Calculated properties

Within HSE06@PBE, ZnCdO2 (Pmn21, #31) is found to have a calculated smallest direct gap of 1.558 eV. Within HSE06, 2H-silver cobalt oxide (P63/mmc, #194) is found to have a calculated smallest direct gap of 3.087 eV. The (010) surface plane of SnSi2Ge3 (Cm, #8) (6.1 Å film, hydrogen-capped) was studied in PBE, where its calculated smallest direct gap equals 1.450 eV. The (101) surface of Bi2O2Se (I4/mmm) (11.2 Å film) was studied in HSE06@PBE, where its calculated smallest direct gap equals 2.216 eV. monoclinic AlNbO4 (C2/m) was studied in r2SCAN, where its calculated smallest direct gap equals 4.290 eV. The (11-20) surface of In3Al2AsSb4 (R3m) (4.4 Å film) was studied in r2SCAN, where its calculated smallest direct gap equals 1.678 eV. Within PBE, the (110) surface plane of cubic aluminum nitride (F-43m, #216) (9.3 Å film) is found to have a calculated smallest direct gap of 3.024 eV. When AlN (F-43m) is measured, the smallest direct gap is 5.93 eV (film, spectroscopic ellipsometry). The (10-10) surface plane of wurtzite aluminum antimonide (P63mc, #186) (11.3 Å film) was studied in PBEsol, where its calculated smallest direct gap equals 1.017 eV. In the lab, bulk AlSb (F-43m) shows a smallest direct gap of 2.22 eV. Within r2SCAN, the (001) surface plane of PdFeSi2 (P21, #4) (4.7 Å film) (remark: doubtful) is found to have a calculated smallest direct gap of 0.445 eV. The (11-20) surface of InAlN2 (P3m1) (9.9 Å film) was studied in PBE+D4, where its calculated smallest direct gap equals 1.095 eV. When Al0.5In0.5N (alloy, wurtzite, P63mc) is measured, the optical gap is 2.56 eV (film, sputtered on sapphire, degenerate n-type 10^20-10^21 cm-3, Burstein-Moss shifted). Within HSE06, the (11-20) surface plane of AlGa4P2As3 (R3m, #160) (7.8 Å film) is found to have a calculated smallest direct gap of 2.240 eV. An ultrathin sheet of portlandite (CaH2O2) (3 layers) was studied in GLLB-SC, where its calculated smallest direct gap equals 8.578 eV. The (11-20) surface of InGaNSb (P3m1) (7.8 Å film) was studied in vdW-DF-C09, where its calculated smallest direct gap equals 0.367 eV. Within WC, the (11-20) surface of Ba2ScTaS6 (R-3) (10.6 Å film) is found to have a calculated smallest direct gap of 0.816 eV. The (100) surface plane of ZnCd2S2Se (I-4m2, #119) (4.1 Å film) was studied in PBE0@PBE, where its calculated smallest direct gap equals 3.643 eV. The (110) surface of rock-salt BaSe (Fm-3m) (6.9 Å film) was studied in HSE06@PBE, where its calculated smallest direct gap equals 1.903 eV. Measurements on bulk BaSe (NaCl type, Fm-3m) find a smallest direct gap of 3.66 eV (single crystal, 2 K, direct gap at X point). Within HSE06@PBE, the (001) surface plane of orthorhombic barium iodide (Pnma, #62) (10.8 Å film) is found to have a calculated smallest direct gap of 5.070 eV. Within PBEsol, the (110) surface plane of BC8 tin (8.4 Å film, hydrogen-capped) (remark: doubtful: the gap is so narrow that the bands may be crossed or inverted) is found to have a calculated smallest direct gap of 0.143 eV. As measured, bulk Sn (α, Fd-3m) has a band gap of 0.0 eV (0 K). A sheet of GePtS2Se2 (P2/m) (2 layers) was studied in r²SCAN+rVV10, where its calculated smallest direct gap equals 1.295 eV. Within PBEsol, rock-salt calcium selenide (Fm-3m, #225) is found to have a calculated smallest direct gap of 2.842 eV. Measurements on it find a smallest direct gap of 4.9 eV (at an unstated temperature). The (110) surface plane of ZrSiO4 (zirconium orthosilicate) (I41/amd, #141) (7.0 Å film) was studied in PBE, where its calculated smallest direct gap equals 4.313 eV. A slab cut parallel to the (110) plane of KF (potassium fluoride) (about 11 Å thick, with Na for the outermost K) was studied in PBE, where its calculated smallest direct gap equals 4.661 eV. The (100) surface plane of orthorhombic perovskite SZO (Pnma, #62) (11.8 Å film) was studied in PBE, where its calculated smallest direct gap equals 3.617 eV. Within HSE06@PBE, W2S3Te (Pmn21, #31) is found to have a calculated smallest direct gap of 1.621 eV.